{"formula": "BaSrLaBiO6", "sg": "No. 8", "case": "lattice parameters set to BaSrLaTaO6 values", "xc": "B1WC", "computed smallest direct gap [eV]": 4.005, "median energy of the optical transitions [eV]": 9.536}
{"formula": "CrPt2Al", "sg": "P4/mmm", "xc": "LDA", "remark": "doubtful: it includes the strain energy of another functional's geometry", "formation energy [eV per atom]": -0.47}
{"formula": "MgZnO2", "sg": "R-3m", "xc": "PBEsol+D3(BJ)", "remark": "doubtful: it includes the strain energy of another functional's geometry", "energy relative to the C2/m structure [meV/atom]": 0.23}
{"formula": "ScTiPd6", "sg": "No. 123", "case": "+1% biaxial strain parallel to (001)", "xc": "GGA-PBEsol", "volume [Å³ per atom]": 15.0}
{"formula": "SiO2", "sg": "No. 122", "case": "at 6 GPa", "measured": "SiO2 (P3221) at ambient pressure: volume 12.55 Å³/atom (diffraction)", "xc": "CHGNet 0.3.0 (machine-learned potential)", "volume [Å³ per atom]": 12.6}
{"formula": "Rb2LiI3Br6", "sg": "No. 12", "xc": "PET-OMAD-S (machine-learned potential)", "remark": "without LO-TO splitting", "highest zone-center phonon [cm⁻¹]": 423}
{"formula": "ordered Ge0.5Sn0.5STe", "sg": "No. 164", "case": "lattice parameters set to HfSnS2Te2 values", "xc": "LDA", "reflectance at 589 nm [%]": 40.48, "refractive index at 589 nm": 2.832, "extinction coefficient at 589 nm": 2.085, "refractive index at 193 nm": 1.164, "extinction coefficient at 193 nm": 1.912}
{"formula": "Ga4Al3P6As", "sg": "R3m", "case": "+1% biaxial strain in the (10-10) plane", "xc": "BEEF-vdW", "computed band gap [eV]": 1.49}